Calculated properties

According to PBEsol, NiSi (space group Pmmn) (+3% shear strain between [010] and [100]) (remark: without LO-TO splitting) has a highest phonon wavenumber at q = 0 (without LO–TO splitting) of 418 cm^-1. As measured, NiSi (Pnma) has a highest zone-centre phonon of 398 cm⁻¹ (film, Raman scattering at room temperature).
According to TASK, BiCaSe3 (space group C2/m) has a theoretical energy gap of 1.95 eV.
At the r2SCAN level, ZrLi2K2Se4 (space group C2/m) (remark: doubtful) shows an electron effective mass of 0.51 m0.
According to HSE06, Cu2MgSiS4 (space group I-42m) ((001) plane strained biaxially by +0.75%) has a theoretical direct band gap of 2.941 eV. When unstrained Cu2MgSiS4 (orthorhombic, Pmn21) is measured, the band gap is 3.2 eV.
At the HSE06 level, A15 InNb3 (at 3 gigapascals) shows a theoretical energy gap of 0.00 eV. When InNb3 (Pm-3n) at ambient pressure is measured, the band gap is 0 eV (a metal, no gap).
At the PET-OMAD-S (machine-learned potential) level, YSc2 (space group I4/mmm) shows a ΔEf of 0.06 eV atom⁻¹.
At the vdW-DF-cx level, NiO2 (space group P63mc) (+1.5% biaxial strain in the (0001) plane, other dimensions held) (remark: doubtful: it relaxed to a cell whose proportions differ from the given one's by over 8%) shows a softest optical mode frequency at q = 0 (negative if unstable) of 25.84 cm^-1.
According to HSE06, Cu3Au-type Pt3V (under uniaxial strain of -3% in the [001] direction) has a theoretical energy gap of 0.00 eV.